Simulation summary

| formula | space group | case | method | remark | V/N [Å3/atom] | experimental value |
|---|---|---|---|---|---|---|
| Hf9Co11 | I4/m | - | MACE-MPA-0 (machine-learned potential) | - | 15.0 | - |
| AuHg2AlSe4 | I-42m | - | DFT (r2SCAN) | - | 26.8 | - |
| chalcopyrite copper aluminum selenide | - | - | DFT (r2SCAN) | - | 21.6 | volume 21.54 Å³/atom (diffraction) |
| monoclinic Sc5GeSeS4 | C2/m, #12 | under biaxial strain of +2.4% in the (010) plane | DFT (r2SCAN) | - | 21.1 | - |
| C40 chromium disilicide | P6_222, #180 | under biaxial strain of -0.75% in the (0001) plane | hybrid DFT (HSE06) | - | 11.3 | unstrained CrSi2 (P6422): volume 12.02 Å³/atom (diffraction) |
| CrAu3 | Pm-3m | -1% biaxial strain in the (001) plane | DFT-PBEsol | - | 16.4 | - |
| tetragonal Pu2InSi | P4/mmm, #123 | - | PET-OMat-S (machine-learned potential) | not the ground state | 22.9 | - |
| Pd2Sn3 | P63/mmc | - | PET-OMat-S (machine-learned potential) | - | 22.2 | - |
| PdAuSb4 | P4/mmm | - | WC | - | 24.7 | - |
| monoclinic YScTi4Co2 | Pm, #6 | at a pressure of 5 GPa | DFT (r2SCAN) | - | 17.0 | - |
| trigonal Cd5HgSSe5 | P3m1, #156 | - | DFT (r2SCAN) | - | 28.5 | - |
| tetragonal AgZnTe2 | I-42d, #122 | ε_[110] = -1.5%, uniaxial | PET-OMat-S (machine-learned potential) | - | 30.6 | - |